{"compound": "RbCuFCl2", "space_group": "I4/mcm", "system": "(100) surface, 10.9 Å film", "method": "r2SCAN+D4", "workfunction [eV]": 6.34}
{"compound": "rhombohedral ordered MgIn1.5Ga0.5O4", "space_group": "No. 166", "system": "Pb_In center, 1 of 12 replaced", "method": "DFT-HSE06", "calculated largest gap near E_F [eV]": 2.017, "calculated HOMO-LUMO gap [eV]": 0.611, "total spin moment per cell [μB]": 1, "maximum local spin moment [μB]": 0.203}
{"compound": "(110)-oriented cubic YAg2In surface", "space_group": "No. 225", "system": "4.9 Å thick film", "method": "DFT-r2SCAN", "mean nearest-neighbour (NN) spacing [Å]": 2.920, "film thickness (nucleus to nucleus) [Å]": 3.048, "closest atom–atom distance [Å]": 2.898}
{"compound": "hexagonal Th5Pb3", "space_group": "No. 193", "method": "DFT-HSE06", "average DOS within approximately ±0.4 eV of the Fermi level [states/eV per atom]": 0.542}
{"compound": "TaSi2", "space_group": "P3112", "system": "W substituting for Ta, 1 in 9", "method": "DFT (LDA)", "average DOS within approximately ±0.4 eV of the Fermi level [states/eV per atom]": 0.297}
{"compound": "Co3AlSi5", "space_group": "P-1", "system": "neutral Al vacancy, 36-atom cell, from the pure elements", "method": "DFT-PBEsol", "defect formation energy [eV]": 2.07}
{"compound": "TiNb5Ge3", "space_group": "R3", "method": "DFT-HSE06", "E_form [eV/atom]": -0.08}
{"compound": "(11-20)-oriented hexagonal Mg2Ni3In surface", "space_group": "No. 194", "system": "7.6 Å thick film", "method": "DFT-r2SCAN", "surface energy γ [J/m²]": 1.42}
{"compound": "Cu10In5B5AsS19", "space_group": "P1", "method": "PBEsol+D3(BJ)+U", "maximum local spin moment [μB]": 0.183}
{"compound": "(010)-oriented monoclinic YS2 surface", "space_group": "No. 12", "system": "4.3 Å thick film", "method": "DFT-PBEsol", "surface energy γ [J/m²]": 0.66}
{"compound": "Mg4SiGe", "space_group": "P4/mmm", "method": "PET-OMat-S (machine-learned potential)", "volume [A^3/atom]": 21.7}
{"compound": "tetragonal Ag2InBS4", "space_group": "No. 82", "method": "DFT-PBEsol", "Debye temperature from elastic constants [K]": 249.3}
{"compound": "tetragonal Zr3PdHg4", "space_group": "No. 139", "method": "MACE-MPA-0 (machine-learned potential)", "E_form [eV/atom]": -0.14}
{"compound": "W2Mo3AlN6", "space_group": "P3m1", "method": "DFT (LDA)", "average DOS within approximately ±0.4 eV of the Fermi level [states/eV per atom]": 0.580}
{"compound": "VMoRu", "space_group": "P4/nmm", "system": "(100) surface, 12.1 Å film", "method": "DFT-r2SCAN", "surface energy γ [J/m²]": 3.07}
{"compound": "Cd8Se5Te3", "space_group": "P3m1", "method": "DFT-HSE06", "calculated largest gap near E_F [eV]": 0.930, "calculated HOMO-LUMO gap [eV]": 0.930}
{"compound": "triclinic ordered Sc3PTe1.5S0.5", "space_group": "No. 2", "system": "N_P center, 1 of 6 replaced", "method": "DFT-r2SCAN", "lattice parameter a [Å]": 3.855, "lattice constant b [Å]": 7.961, "unit-cell edge length c [Å]": 8.849, "average bond length at the dopant site (6 nearest neighbors) [Å]": 2.338, "relative change in volume per atom [%]": -2.138}
{"compound": "TiPd2Au4", "space_group": "C2/m", "system": "(100) surface, 4.5 Å film", "method": "mBEEF", "remark": "doubtful: it includes the strain energy of another functional's geometry", "surface energy γ [J/m²]": 1.26}
{"compound": "Sc3Co2Si3", "space_group": "Cmcm", "method": "DFT-HSE06", "average DOS within approximately ±0.4 eV of the Fermi level [states/eV per atom]": 0.397}
{"compound": "(001)-oriented orthorhombic Sc2SbSe surface", "space_group": "No. 62", "system": "20.2 Å thick film", "method": "r2SCAN-L", "remark": "doubtful: it includes the strain energy of another functional's geometry", "surface energy γ [J/m²]": 1.29}
{"compound": "orthorhombic InAg", "space_group": "No. 51", "method": "DFT-r2SCAN", "average DOS within approximately ±0.4 eV of the Fermi level [states/eV per atom]": 0.277, "alloy formation energy referenced to the P63/mmc phases of silver and indium [meV/atom]": -12.36}
{"compound": "Cs2GeSe4", "space_group": "P-1", "system": "neutral Xe interstitial, 28-atom cell, from the pure elements", "method": "DFT-PBEsol", "defect formation energy [eV]": 1.23}
{"compound": "hexagonal CdTe", "system": "Se_Cd center, 1 of 18 replaced", "method": "DFT-HSE06", "calculated largest gap near E_F [eV]": 1.682, "calculated HOMO-LUMO gap [eV]": 1.682, "experiment": "CdTe (wurtzite, P63mc): band gap 1.53 eV (nanostructure, micro-photoluminescence)"}
{"compound": "(100)-oriented orthorhombic PtSnS surface", "space_group": "No. 29", "system": "9.2 Å thick film", "method": "HSE12", "remark": "doubtful: the k-points may have missed a band edge, or a crossing of bands", "ionization potential [eV]": 5.02}
{"compound": "(010)-oriented orthorhombic Sr2SiO4 surface", "space_group": "No. 70", "system": "12.7 Å thick film", "method": "DFT-HSE06", "calculated smallest valence-to-conduction band gap at the same k-point [eV]": 3.837}
{"compound": "tetragonal CaCuPtGe2", "space_group": "No. 119", "system": "Hf_Ca center, 1 of 5 replaced", "method": "mBEEF", "remark": "doubtful: it includes the strain energy of another functional's geometry", "substitution energy [eV]": 1.38}
{"compound": "(110)-oriented tetragonal Au5Zn4Ge surface", "space_group": "No. 123", "system": "9.1 Å thick film", "method": "HISS", "workfunction [eV]": 4.83}
{"compound": "trigonal AcMoGeO6", "space_group": "No. 149", "system": "neutral H_i center, 27-site supercell", "method": "DFT-r2SCAN", "average DOS within approximately ±0.4 eV of the Fermi level [states/eV per atom]": 0.167, "DOS spin polarization near E_F [%]": 94.56, "total spin moment per cell [μB]": 4, "maximum local spin moment [μB]": 1.319}
{"compound": "tetragonal HfNiAl5", "space_group": "No. 123", "system": "Zr_Hf center, 1 of 4 replaced", "method": "DFT-r2SCAN", "average DOS within approximately ±0.4 eV of the Fermi level [states/eV per atom]": 0.348}
{"compound": "monoclinic La3Ga2Ge4", "space_group": "No. 12", "method": "r2SCAN+SOC", "calculated E_gap [eV]": 0.00}
{"compound": "monoclinic Tl2MoO4", "space_group": "No. 5", "system": "Pb_Tl center (6-fold site), 1 of 8 replaced", "method": "r2SCAN+rVV10", "total spin moment per cell [μB]": 1, "maximum local spin moment [μB]": 0.132}
{"compound": "tetragonal CsAgC2", "space_group": "No. 131", "system": "As_C center, 1 of 16 replaced", "method": "r2SCAN+D3(BJ)", "total spin moment per cell [μB]": 1, "maximum local spin moment [μB]": 0.318}